Simulation summary

crystal	space group	functional	result	measured
Rb(H2SeO3)(HSeO3)	P212121	RPBE	volume per atom 17.7 Å³/atom	volume = 13.74 Å³/atom (diffraction)
delafossite CuInO2	R-3m	rev-vdW-DF2	formation energy -1.24 eV atom⁻¹	-
Ba3 Ge1 S5	Pnma, No. 62	HSE06	volume per atom 28.0 Å³/atom	volume = 27.49 Å³/atom (296 K, diffraction)
KAg2PS4	I-42m	AM05	computed band gap 1.34 eV	optical gap = 2.92 eV (at an unstated temperature, from a Tauc plot)